PET-OMAD-S (machine-learned potential) run on orthorhombic BeZn₂S₃ (No. 44), at p = 3 GPa finished: average volume per atom = 16.8 Å³ per atom
DD-RSH-CAM run on tetragonal Sr₂ScAgF₈ (No. 139) finished: calculated Eg (direct) = 8.902 eV
HSE06 run on rhombohedral lanthanum aluminum oxide (No. 167), +0.8% equibiaxial strain in (10-10) finished: calculated bandgap energy = 5.11 eV; vs observed: unstrained LaAlO3 (perovskite, R-3c): band gap = 5.6 eV
PBEsol+D3(BJ) run on orthorhombic tridymite (silicon dioxide) (No. 20), +1% equibiaxial strain in (001) finished: calculated bandgap energy = 5.62 eV; vs observed: unstrained SiO2 (quartz, P3121): band gap = 9.0 eV (approximate)
PBEsol run on tetragonal magnesium gallium selenide (MgGa₂Se₄) (No. 111) finished: electron band mass = 0.15 mₑ
revTPSS run on tetragonal W₂Pt (No. 140) finished: density of states N(E) averaged over approximately EF ± 0.2 eV = 0.625 states/eV per atom
PET-OMat-S (machine-learned potential) run on trigonal NaLuTe₂ (No. 164) finished: heat of formation = -1.27 eV per atom
LDA run on tetragonal MgPbC₄N₄S₄ (No. 82), same cell size and shape as MgHgC₄N₄S₄ (remark: doubtful: it relaxed to a cell whose proportions differ from the given one's by over 8%) finished: calculated bandgap energy = 2.12 eV
r2SCAN run on rhombohedral Y₂Au₃Zn (No. 166) finished: calculated bandgap energy = 0.00 eV
PET-OMAD-S+D3(BJ) (machine-learned potential) run on hexagonal RbAlPH (No. 186) finished: average volume per atom = 20.4 Å³ per atom
HSE06 run on rhombohedral B₇NSb₆ (No. 146) finished: calculated bandgap energy = 1.75 eV
SCAN run on scheelite-type sodium bismuth tungstate (No. 82) finished: calculated bandgap energy = 3.44 eV; vs observed: NaBiW2O8 (alloy, I41/a): band gap = 3.47 eV (optical absorption)
HISS run on hexagonal RbBrF₂ (No. 194), biaxially strained by +2% in the (0001) plane, cell otherwise fixed finished: calculated bandgap energy = 5.55 eV
MACE-MPA-0 (machine-learned potential) run on cubic Mo₆AgNi (No. 200) (remark: without LO-TO splitting) finished: highest phonon wavenumber at q = 0 (without LO–TO splitting) = 202 cm-1
MACE-MPA-0 (machine-learned potential) run on CoPdAg2In (P3m1), +1.6% biaxial strain in the (0001) plane (remark: without LO-TO splitting) finished: highest phonon wavenumber at q = 0 (without LO–TO splitting) = 178 cm-1
PBEsol run on MoRh6Si (P4/mmm) finished: density of states N(E) averaged over approximately EF ± 0.2 eV = 0.634 states/eV per atom
PET-MAD-S 1.6 (machine-learned potential) run on tetragonal AgTaW₂Mo₄ (No. 123) finished: heat of formation = 0.20 eV per atom
ωB97X run on orthorhombic HfSn₃O₈ (No. 21) finished: calculated Eg (direct) = 9.224 eV
GLLB-SC run on rhombohedral Co₄P₄SeS₃ (No. 146) finished: calculated bandgap energy = 1.49 eV
rVV10 run on hexagonal tungsten diselenide (WSe₂) (No. 186) finished: heat of formation = -0.45 eV per atom; vs observed: WSe2 (P63/mmc): formation enthalpy = -185.3 kJ/mol (298 K)
GFN1-xTB (tight binding) run on tetragonal In₄PAs₃ (No. 121) finished: bulk elastic modulus = 56 GPa
r2SCAN+SOC run on MnSi2 (P4/mmm) finished: density of states N(E) averaged over approximately EF ± 0.2 eV = 0.470 states/eV per atom, highest spin magnetic moment among all atomic sites = 0.807 Bohr magnetons, largest single-atom μ_orb (magnitude) = 0.004 Bohr magnetons
HSE06 run on tetragonal Ba₃Mg₂Zn (No. 123) finished: c33 = 25.01 GPa, c44 = 17.01 GPa, νH = 0.243, longitudinal sound speed in the polycrystalline material = 2.932 km s⁻¹, polycrystalline transverse sound velocity = 1.709 km s⁻¹, Debye temperature ΘD from the average sound velocity = 165.6 K
PBEsol run on trigonal LiPd₂Au₉ (No. 164) finished: density of states N(E) averaged over approximately EF ± 0.4 eV = 0.332 states/eV per atom
r2SCAN run on Fe2RuCo3Ga6 (C2/m) (remark: doubtful) finished: magnetic moment = 0.23 μB per atom
PBEsol run on trigonal In₂BSb₃ (No. 156) finished: average volume per atom = 28.8 Å³ per atom
LDA run on trigonal ZrHfAlC (No. 164) finished: calculated bandgap energy = 0.00 eV
PBEsol+D3(BJ) run on alpha-MgCl2 (R-3m), +5.4% shear strain between [1-100] and [11-20] finished: lowest q = 0 optical phonon frequency ν_opt (minus sign if imaginary) = 158.8 cm-1
PBEsol run on Ti3TaGa2N2 (P3m1) finished: average volume per atom = 12.9 Å³ per atom
rVV10 run on SnGeBi2S5 (R3m) finished: average volume per atom = 26.2 Å³ per atom
r2SCAN run on ZnGa4P4S (R3m), +1% biaxial strain in the (11-20) plane (remark: without LO-TO splitting) finished: highest phonon wavenumber at q = 0 (without LO–TO splitting) = 378 cm-1
PET-OMat-S (machine-learned potential) run on tetragonal Ga₆AlSb₇ (No. 119) finished: lowest q = 0 optical phonon frequency ν_opt (minus sign if imaginary) = 36.06 cm-1, mean phonon thermal conductivity κph at a temperature of 300 K = 19.92 W/(m K), lattice thermal conductivity perpendicular to the c axis at 300 K = 22.40 W/(m K), κl,avg (300 K, no isotope scattering) = 20.24 W/(m K)